DFT results

compound; symmetry; method; remark; theoretical Eg [eV]; expt.
CaTm5MgS8; P42/mmc; r2SCAN meta-GGA; 4f levels left out; 0.00; -
rhombohedral SrW6Br6Cl8; R-3; HSE06 hybrid DFT; -; 4.30; -
Cd2PI; Pna21; HSE06 hybrid DFT; -; 2.05; -
tetragonal MgBeSiS4; I-4; HSE06 hybrid DFT; -; 4.24; -
trigonal LiCa3Mg5P5S; P3m1; HSEsol; -; 0.93; -
pyrochlore La2Ir2O7; -; r2SCAN meta-GGA; -; 0.00; -
CaCu2O4; I41/a; r2SCAN meta-GGA; -; 0.97; -
orthorhombic Zn3Sn2P4Te; F222; HSE06 hybrid DFT; -; 1.48; -
tetragonal Pb4Zr3TiO12; I4mm; HSE06 hybrid DFT; -; 3.28; -
monoclinic Bi2O2(TeO3); Cm; HSE06 hybrid DFT; -; 2.96; Bi2O2(TeO3) (Aem2): band gap 3.21 eV
tetragonal Bi6O6TeCl4; I4/mmm; HSE06 hybrid DFT; -; 0.80; -
orthorhombic Na2SeO4; Fddd; HSE06 hybrid DFT; -; 5.69; -
monoclinic As2S3; P21/c; HSE06+D3; -; 2.51; band gap 2.6 eV (orpiment, approximate)
triclinic Rb3ReO5; P-1; r2SCAN0; -; 5.48; -
rhombohedral ordered GeTe0.25Se0.75; R3m; HSE06 hybrid DFT; -; 0.36; -
rhombohedral TiTa4W4Sn; R3m; HSE06 hybrid DFT; -; 0.00; -
trigonal Li4Be2As2S; P-3m1; HSE06+D3; -; 1.58; -
PbGe5O12; P-31m; HSE06 hybrid DFT; -; 2.11; -
hexagonal NaNbTe2; P63/mmc; r2SCAN meta-GGA; -; 0.62; -
tetragonal BeAl2SiP4; I-4; GW (G0W0@r2SCAN); -; 2.29; -
trigonal CuBe2AlO4; P-3m1; HSE06 hybrid DFT; -; 3.69; -
orthorhombic Zr2Nb2MoN6; Cmcm; HSE06 hybrid DFT; -; 0.46; -
orthorhombic InAsS3; Pnma; HSE06 hybrid DFT; -; 1.67; -
W2SiSe2S4; P-3m1; G0W0 with spin-orbit coupling; -; 1.37; -
cubic Lu3Au3Sb4; I-43d; HSE06 hybrid DFT; -; 0.97; -
MgZnSi2P4; Pc; an optimally tuned hybrid with spin-orbit coupling; -; 2.42; -
orthorhombic Tl2Pd3Te4; Fddd; HSE06 hybrid DFT; -; 0.12; -
cubic ZnBe3Se4; P-43m; r2SCAN meta-GGA; -; 3.17; -
orthorhombic MgSeO3; Pnma; HSE06 hybrid DFT; -; 5.60; -
rhombohedral Y6ZrN7; R-3; r2SCAN meta-GGA; -; 0.00; -
orthorhombic Al2GeV2O10; Cmcm; r2SCAN+U; -; 1.85; -
hexagonal Sr3BiN; P63/mmc; r2SCAN+rVV10; -; 0.77; Sr3BiN (Pm-3m): optical gap 0.89 eV (at an unstated temperature, by diffuse reflectance, on a powder)